Computed values

* La₆VN (I4mm, No. 107): r2SCAN meta-GGA mean atomic volume 31.8 Å³ per atom
* La₂SiO₄ (P-1, No. 2): r2SCAN meta-GGA mean atomic volume 16.4 Å³ per atom
* Li₃FeN₂ (Ia-3, No. 206): r2SCAN meta-GGA mean atomic volume 9.0 Å³ per atom
* AgCuSF₆ (P2₁, No. 4): r2SCAN+rVV10 mean atomic volume 13.3 Å³ per atom
* Zr7B8N3 (R-3m): r2SCAN meta-GGA mean atomic volume 10.9 Å³ per atom
* AlHfVO₆ (P2₁/c, No. 14): r2SCAN meta-GGA mean atomic volume 9.8 Å³ per atom
* LuMn₂GaGe (I4mm, No. 107): r2SCAN meta-GGA mean atomic volume 17.5 Å³ per atom
* MnGaSi (P4/mmm, No. 123): r2SCAN meta-GGA mean atomic volume 13.9 Å³ per atom
* ZnBe₃O₄ (I-42m, No. 121): r2SCAN meta-GGA mean atomic volume 7.9 Å³ per atom
* PtAu₂CrO₆ (Cmmm, No. 65): r2SCAN+U mean atomic volume 14.1 Å³ per atom
* BaGa₂TiO₆ (R3, No. 146): r2SCAN meta-GGA mean atomic volume 13.8 Å³ per atom
* Fe₂HfSe₄ (C2/m, No. 12): r2SCAN+rVV10 mean atomic volume 19.9 Å³ per atom
* ScAgC (P4/mmm, No. 123): r2SCAN meta-GGA mean atomic volume 14.6 Å³ per atom
* ScVAsSe₂ (C2/m, No. 12): r2SCAN+rVV10 mean atomic volume 20.9 Å³ per atom
* Ag₂AlSn₃Ge₃ (Pmma, No. 51): r2SCAN meta-GGA mean atomic volume 24.8 Å³ per atom
* NaVWI₆ (P4₂/m, No. 84): HSE06 hybrid DFT mean atomic volume 36.7 Å³ per atom
* Nb₃Rh₂As₂ (I4/mmm, No. 139): r2SCAN+rVV10 mean atomic volume 16.3 Å³ per atom
* CrFeGe (Pnma, No. 62), ISPIN = 1: r2SCAN meta-GGA mean atomic volume 11.7 Å³ per atom
* TiMnAuP (Pmm2): r2SCAN+rVV10 mean atomic volume 15.9 Å³ per atom
* PaCmFe4 (P-3m1): r2SCAN meta-GGA mean atomic volume 16.4 Å³ per atom
* beta-V₂O₅: r2SCAN+rVV10 mean atomic volume 11.1 Å³ per atom; vs experiment: V2O5 (Pmmn): volume 12.65 Å³/atom (diffraction)
* Zn₂MoSiN₄ (Cm, No. 8): r2SCAN meta-GGA mean atomic volume 10.4 Å³ per atom
* Ti₂CuAl₃ (P6₃/mmc, No. 194): r2SCAN meta-GGA mean atomic volume 15.1 Å³ per atom
* AgFe₄F₁₄ (P-1, No. 2): r2SCAN+U mean atomic volume 13.5 Å³ per atom